Computed values

DFT (PBEsol) run on YSc2InN4 (Pmmm) (remark: doubtful) finished: static dielectric constant = 198.6
DFT (PBEsol) run on YInF6 (Fm-3m) finished: static dielectric constant = 5.8
DFT (PBEsol) run on Mg5S3Se2 (Cm), ε_biax = -1.2% in the (001) plane finished: static dielectric constant = 6.9
DFT (r2SCAN) run on silica (C2) finished: static dielectric constant = 3.3; vs measured: SiO2 (phase not stated): static permittivity 3.9
DFT (PBEsol) run on SnSi4C5 (I-4) finished: static dielectric constant = 11.4
SG4 run on wurtzite zinc sulfide, [0001]–[1-100] shear strain: +0.75% finished: static dielectric constant = 8.8; vs measured: unstrained ZnS (F-43m): static permittivity 8.9 (300 K, oscillator fit to infrared reflectivity)
DFT (r2SCAN) run on Mg4S5O3 (R3) finished: static dielectric constant = 10.9
DFT (r2SCAN) run on Be3Zn3S5Se (P3m1), ε_biax = -2% in the (0001) plane finished: static dielectric constant = 7.9
DFT (r2SCAN) run on Ga2S2Te (I41md), -1.5% uniaxial strain along [100] finished: static dielectric constant = 8.4
DFT (r2SCAN) run on MgLu2GeO6 (R3), +2.4% equibiaxial strain in (0001), other strain components zero finished: static dielectric constant = 15.1
r2SCAN+D3(BJ)-ATM run on Sr2HfZrO6 (I4/m) finished: static dielectric constant = 36.8
DFT (PBEsol) run on InAl3PAs3 (P3m1) (remark: doubtful) finished: static dielectric constant = 12.2
DFT (r2SCAN) run on NaLi2BiI6 (R3), ε_biax = +1.5% in the (0001) plane finished: static dielectric constant = 15.5
DFT (PBEsol) run on La2Au2S5O (P1) (remark: doubtful) finished: static dielectric constant = 18.3
DFT (PBEsol) run on Y2VPO8 (I-4m2) finished: static dielectric constant = 10.5
DFT (r2SCAN) run on Cs3Rb2LiSb2 (R-3m) finished: static dielectric constant = 13.8